Calculated properties

CsNaLiGaAs2 in Pbcm
functional: r2SCAN meta-GGA
ΔEf: -0.67 eV/atom

CrNiO2 in #11
functional: r2SCAN meta-GGA
remark: the magnetic order is undecided
maximum local magnetic moment: 2.39 Bohr magnetons
saturation magnetization: 0.00 T
E(lowest non-FM order) − E(FM): -27 meV per magnetic atom

GaZn8LiSe2S8 in #10
functional: r2SCAN+rVV10
cell volume per atom: 20.1 Å3/atom

KCaYP2O8 in #172, ion: Mn2+
functional: a hybrid's calculation of manganese's light (HSE06 ΔSCF on r2SCAN+U's structure, scaled to measurement)
emission energy Eem of Mn²⁺: 2.17 eV

MoCuCsTe4 in #82, neutral Cu vacancy, Cu-rich
functional: r2SCAN+rVV10
E_f: 1.22 eV

Ni3Mn2Si in #194, (20-23) surface
functional: r2SCAN meta-GGA
γ_surf: 2.22 J/m^2

orthorhombic GeS in #62
functional: r2SCAN+D4
mass density: 4.09 g/cm3
energy above the lowest-energy combination of other phases: 16 meV/atom
observed: density 4.24 g/cm³ (orthorhombic)

Cu4ScIn3Si4S16 in P-4
functional: r2SCAN meta-GGA
ε∞ (r2SCAN): 6.20

Tl3InTiGeO10 in P21/m
functional: HSE06 hybrid DFT
computed direct band gap: 1.89 eV
computed band gap with SOC: 1.51 eV
mass density: 8.19 g/cm3
energy above the lowest-energy combination of other phases: 69 meV/atom

Al4CuPtNa2Ge2 in #139
functional: r2SCAN, Reuss's bound at 300 K
Reuss bulk modulus KR at 300 K (r2SCAN): 49.2 GPa

Li7Ba6Cu3MgGe4Si2S24 in P2
functional: r2SCAN meta-GGA
mass density: 3.43 g/cm3
energy above the lowest-energy combination of other phases: 27 meV/atom
cohesive energy (E_coh): 4.17 eV/atom

GaZnPS in #31
functional: r2SCAN meta-GGA
G: 45 GPa